Q: What does DFT-PBE give for a neutral N vacancy (site 5 of 5) in YSc2In2N5 (space group R3m) (30-atom cell)?
A: The calculated largest E<sub>g</sub> near the Fermi energy is 0.733 eV and the calculated energy gap between occupied and unoccupied states is 0.000 eV.

Q: What does PBE+D3 give for a (110)-oriented surface of orthorhombic tridymite (silicon(IV) oxide) (space group C222<sub>1</sub>) (t<sub>film</sub> = 13.2 Å)?
A: The valence band maximum below the vacuum level is 6.45 eV.
In the lab, SiO2 (amorphous) shows an ionisation energy of 9.4 eV.

Task: estimate the DFT-PBE result for a cobalt-on-iron substitution (Co<sub>Fe</sub>) in L12 FePd<sub>3</sub> (1 out of 8).
Answer: length of lattice vector a 3.885 Å, mean distance between the dopant and its 12 nearest neighbours 2.749 Å and ΔV<sub>atom</sub>/V<sub>atom</sub> -0.200 %

Task: estimate the DFT-PBE result for the (001) surface of β-ZrSi (space group Cmcm) (13.1 Å film).
Answer: DOS near E<sub>F</sub> (about ±0.2 eV) 0.347 states/eV per atom

Q: What does DFT-PBEsol give for a molybdenum-on-tantalum substitution (Mo<sub>Ta</sub>) (site 2 of 2) in C<sub>5</sub>Ta<sub>4</sub>V (space group R-3m) (1 out of 16) (remark: doubtful: the cells may differ in a second way, such as a distortion that only some of them made, so their differences needn't come from the stated change)?
A: The length of lattice vector a is 3.106 Å, the c-axis lattice parameter is 37.71 Å, the mean distance between the dopant and its 6 nearest neighbours is 2.220 Å and the ΔV<sub>atom</sub>/V<sub>atom</sub> is -0.262 %.

Task: estimate the DFT (LDA) result for a (101)-oriented film of TiSb<sub>2</sub> (titanium diantimonide) (roughly 11 Å in thickness, outermost Sb sites occupied by Al).
Answer: calculated VBM–CBM gap 0.00 eV

Q: What does DFT-r2SCAN give for the (100) Ag<sub>2</sub>CuSn surface (space group Pmn2<sub>1</sub>) (t<sub>film</sub> = 9.5 Å)?
A: The DOS near E<sub>F</sub> (about ±0.2 eV) is 0.238 states/eV per atom.

Task: estimate the DFT-PBEsol result for neutral silicon on the germanium site (Si<sub>Ge</sub>) in GeO<sub>6</sub>Si<sub>2</sub> (space group C2) (vs. pure elements, 36 atoms/cell).
Answer: defect formation enthalpy ΔH<sub>f</sub> -3.58 eV

Q: What does DFT-r2SCAN give for a nanosheet of GaIn<sub>2</sub>Te<sub>4</sub> (space group P3m1) (number of layers: 2)?
A: The DOS near E<sub>F</sub> (about ±0.2 eV) is 0.482 states/eV per atom.

Q: What does DFT-PBE give for a (110)-oriented surface of CaCl<sub>2</sub> (calcium dichloride) (space group Fm-3m) (t<sub>film</sub> = 9.4 Å)?
A: The surface energy per unit area is 0.22 J m⁻².

Task: estimate the DFT-PBE result for the (11-20) Cd<sub>2</sub>SeTe surface (space group P3m1) (t<sub>film</sub> = 4.4 Å).
Answer: calculated VBM–CBM gap 2.39 eV

Q: What does DFT-PBEsol give for the (11-20) Cu<sub>5</sub>Zn<sub>2</sub> surface (space group R-3m) (t<sub>film</sub> = 3.9 Å)?
A: The calculated VBM–CBM gap is 0.00 eV.

Task: estimate the optB86b-vdW result for a nanosheet of α-stannous selenide (1L nanosheet) (remark: doubtful: the k-points may have missed a band edge, or a crossing of bands).
Answer: electron affinity χ 3.49 eV
Experimentally, SnSe (orthorhombic (GeS-type, Pnma)) has an electron affinity of 4.03 eV ((100) face, photoemission plus optical absorption).

Q: What does MACE-MPA-0 (machine-learned potential) give for Sr2Cu3O5 (space group Immm)?
A: The cell volume per atom is 12.7 Å³ per atom.

Q: What does DFT (LDA) give for Au<sub>10</sub>RbSr (space group P6/mmm)?
A: The cell volume per atom is 20.6 Å³ per atom.

Task: estimate the DFT-PBEsol result for an aluminum-on-silicon substitution (Al<sub>Si</sub>) (site 3 of 3) in C<sub>2</sub>SiTa (space group P3m1) (Al doping level: 16.7%).
Answer: DOS near E<sub>F</sub> (about ±0.4 eV) 0.314 states/eV per atom

Q: What does LAK give for SrSO<sub>3</sub> (strontium sulphite) (space group P2<sub>1</sub>/m) (remark: doubtful: it includes the strain energy of another functional's geometry)?
A: The formation energy per atom is -2.45 eV per atom.
When SrSO3 (phase not stated) is measured, the formation enthalpy is -1177 kJ/mol, or -2.44 eV/atom (298 K).

Q: What does PET-OMat-S (machine-learned potential) give for B2 muriate of potash?
A: The formation energy per atom is -2.03 eV per atom.
When KCl (Fm-3m) is measured, the formation enthalpy is -436.5 kJ/mol (298 K).

Q: What does DFT-PBE give for a neutral magnesium monovacancy (V<sub>Mg</sub>) in periclase (magnesium monoxide) (supercell size: 32 atoms, chemical potential limit: Mg-rich)?
A: The defect formation enthalpy ΔH<sub>f</sub> is 8.21 eV.

Task: estimate the HSE06@PBE result for the (11-20) norsethite BaC<sub>2</sub>MgO<sub>6</sub> surface (space group R-3m) (t<sub>film</sub> = 7.5 Å).
Answer: valence band maximum below the vacuum level 7.82 eV

Q: What does PBE0@PBE give for a (001)-oriented surface of SrI<sub>2</sub> (strontium diiodide) (space group Pnma) (t<sub>film</sub> = 17.0 Å)?
A: The calculated VBM–CBM gap is 4.62 eV.

Q: What does PBE+D3(BJ) give for a neutral iodine monovacancy (V<sub>I</sub>) in AlI<sub>2</sub>Pd<sub>4</sub>Ru (space group I4/mmm) (simulation box of 32 atoms)?
A: The average outward relaxation of the first-neighbor shell around the defect is -0.030 Å and the displacement d<sub>max</sub> of the most displaced host atom is 0.043 Å.

Q: What does revPBE give for TiIrO3 (space group R3c)?
A: The formation energy per atom is -1.54 eV per atom.

Q: What does PW91 give for neutral sulfur on the selenium site (S<sub>Se</sub>) in SSeZr (space group P3m1) (vs. pure elements, 27 atoms/cell) (remark: doubtful: it includes the strain energy of another functional's geometry)?
A: The defect formation enthalpy ΔH<sub>f</sub> is -0.36 eV.

Task: estimate the DFT-PBEsol result for a titanium-on-scandium substitution (Ti<sub>Sc</sub>) in Au<sub>2</sub>Sc (space group I4/mmm) (1 out of 9).
Answer: substitution energy 1.09 eV

Q: What does PBE+D3(BJ) give for the (100) surface of PbCdSe2 (space group Pmn21) (8.1 Å film) (remark: doubtful: it includes the strain energy of another functional's geometry)?
A: The surface energy per unit area is 0.47 J m⁻².

Task: estimate the DFT-r2SCAN result for Sn substituting for Ge in Si2CGe (space group P3m1) (1 in 9).
Answer: DOS near E<sub>F</sub> (about ±0.4 eV) 0.199 states/eV per atom

Task: estimate the PBEsol+D3(BJ) result for Ga<sub>4</sub>Sr (space group I4/mmm).
Answer: calculated VBM–CBM gap 0.00 eV

Task: estimate the DFT-PBEsol result for a sulfur-on-carbon substitution (S<sub>C</sub>) in AlC<sub>2</sub>InTi<sub>4</sub> (space group P-6m2) (1 out of 8).
Answer: substitution energy -0.29 eV

Q: What does PET-OMat-S (machine-learned potential) give for Al<sub>2</sub>NP (space group P-4m2)?
A: The Debye temperature from elastic constants is 673.7 K.

Q: What does PBE0@PBE give for the (110) zinc-blende GeSi surface (5.9 Å film with H-terminated surfaces)?
A: The valence band maximum below the vacuum level is 5.41 eV.

Task: estimate the DFT-PBEsol result for a nanosheet of InTe (indium(II) telluride).
Answer: electron affinity χ 3.79 eV